First-principles data

According to HSE, CsYZnSe3 [No. 63] has a formation energy of -1.62 eV/atom. Experiment gives BiI3 (R-3) a formation enthalpy of -151 kJ/mol (298 K). According to r2SCAN+D4, rhombohedral BiI3 has a formation energy of -0.53 eV/atom. At the revPBE+D3 level, Ag2PdO2 [No. 71] shows a formation energy of -0.09 eV/atom. At the LAK level, Li2MoO3(TeO3) [No. 14] shows a formation energy of -2.00 eV/atom. At the BEEF-vdW level, CsGeB3O7 [No. 33] shows a formation energy of -2.23 eV/atom. In experiments on OsP2 (Pnnm), the formation enthalpy is -33 kcal/mol, or -0.477 eV/atom (298 K). According to GGA-PBE, marcasite-type OsP2 has a formation energy of -0.54 eV/atom. According to BLYP, Nd10OSe14 [No. 142] has a formation energy of -2.00 eV/atom. At the rVV10 level, Ca2N [R-3m] shows a formation energy of -0.87 eV/atom. In experiments on MgCr2O4 (Fd-3m), the formation enthalpy is -1778 kJ/mol (298 K). At the r2SCAN+D4 level, MgCr2O4 [No. 227] shows a formation energy of -2.69 eV/atom. At the PBE+D3 level, BaTm2ZnO5 [No. 62] shows a formation energy of -3.00 eV/atom. According to r²SCAN, C15 HfZn2 [No. 227] has a formation energy of -0.29 eV/atom. When InCl3 (C2/m) is measured, the formation enthalpy is -537 kJ/mol (298 K). At the HSEsol level, InCl3 [C2/m] shows a formation energy of -1.27 eV/atom. At the BLYP level, tetragonal FeTe (remark: it relaxed far from the starting structure) shows a formation energy of -0.11 eV/atom. According to revPBE+D3, NaB15 [Imma] has a formation energy of -0.06 eV/atom. In experiments on YbPO4 (I41/amd), the formation enthalpy is -1937 kJ/mol (powder, 298 K, oxide-melt drop solution calorimetry). According to r2SCAN, corrected for spin-orbit coupling, xenotime YbPO4 has a formation energy of -3.10 eV/atom. At the optB86b-vdW level, CsLu7Se11 [No. 64] shows a formation energy of -1.83 eV/atom.